SrIr2 (Fd-3m), neutral Ir monovacancy, 24-atom cell, Sr-rich growth conditions; PBEsol; energy of formation 0.8 eV
ordered Ga0.5Al0.5N, (11-20)-cut slab, t ≈ 8 Å, outermost Ga atoms replaced with Sc; PBEsol; average nearest-neighbor distance 1.884 Å; vertical distance between the top and bottom atoms 6.710 Å; nearest-neighbour separation between a substitutional atom and the host film 2.009 Å
Sb2Te3 (Immm); PET-MAD-S 1.6 (machine-learned potential); ΔEf 0.0 eV/atom; vs experimental value: Sb2Te3 (R-3m): formation enthalpy = -59.05 kJ/mol, or -0.1224 eV/atom (powder, 298 K, EMF with glycerol electrolyte)
WMoTe4 (P-3m1), Bi substituting for Te (site 3 of 4), 1 in 24; MACE-MPA-0 (machine-learned potential) (remark: doubtful: it includes the strain energy of another functional's geometry); energy of substitution 1.3 eV
ordered Cd0.2Hg0.8Te (Cm), Sb replacing Te (site 4 of 5), on 1 of 15 sublattice sites; LDA; calculated energy of the lowest unoccupied state relative to the highest occupied state 0.000 eV
CoNiO2 (R-3m), H replacing O, on 1 of 14 sublattice sites; PBE; a-axis length 2.906 Å; cell length c 14.93 Å; mean dopant–neighbour distance over the 6 closest atoms 1.951 Å; volumetric strain based on volume per atom -1.818 %
MoSiC2 (P6_3mc); MACE-MPA-0 (machine-learned potential); elastic constant C44 72.66 GPa; Hill-averaged Poisson ratio 0.274; longitudinal sound speed in the polycrystalline material 7.353 km s⁻¹; polycrystalline transverse sound velocity 4.101 km s⁻¹; Debye temperature from elastic constants 599.8 K
CdZn2SSe2 (Cm), (010) surface, t_film = 6.1 Å; MACE-MPA-0 (machine-learned potential); surface energy σ 0.3 J/m^2
ordered LuAlGe0.5Si0.5 (Imm2), (100) surface, t_film = 5.9 Å; RPBE+D3 (remark: doubtful: the cell's symmetry or starting geometry may have kept it from a lower structure); work function φ 3.9 eV
SrAuSi3 (I4mm), neutral Si monovacancy (5-fold site), (001) biaxial strain ε = +0.75% (indexed on the ordered crystal's axes), 25 atoms per cell, elemental reference states; PET-OMat-S (machine-learned potential); energy of formation 1.2 eV
Ag5O6I (R-3c), neutral H interstitial, 24-atom cell, from the pure elements; SevenNet-l3i5+D3(BJ) (machine-learned potential); energy of formation -0.2 eV
ordered PdGe0.5Si0.5 (Pmc2_1), (010) surface, t_film = 6.3 Å; LDA (remark: doubtful); electronic DOS in a window of about ±0.2 eV centered on the Fermi energy 0.325 states/eV per atom
CaYAgGe (C2/m); PBE; calculated electronic band gap 0.0 eV
TiSnS4 (Imma); PET-MAD-S 1.6 (machine-learned potential); Hill shear modulus 29.36 GPa; E_VRH 72.76 GPa; Hill-averaged Poisson ratio 0.239; longitudinal sound speed in the polycrystalline material 4.788 km s⁻¹; polycrystalline transverse sound velocity 2.804 km s⁻¹; Debye temperature from elastic constants 331.1 K
Re2MoO9 (Cmmm), Br replacing O (site 3 of 4), on 1 of 18 sublattice sites; PBE; electronic DOS in a window of about ±0.4 eV centered on the Fermi energy 0.382 states/eV per atom
SrCl2 (Pnnm), (100) surface, t_film = 16.5 Å; PBEsol; calculated electronic band gap 5.0 eV; vs experimental value: bulk SrCl2 (Fm-3m): band gap = 7.5 eV (Cl K and L2)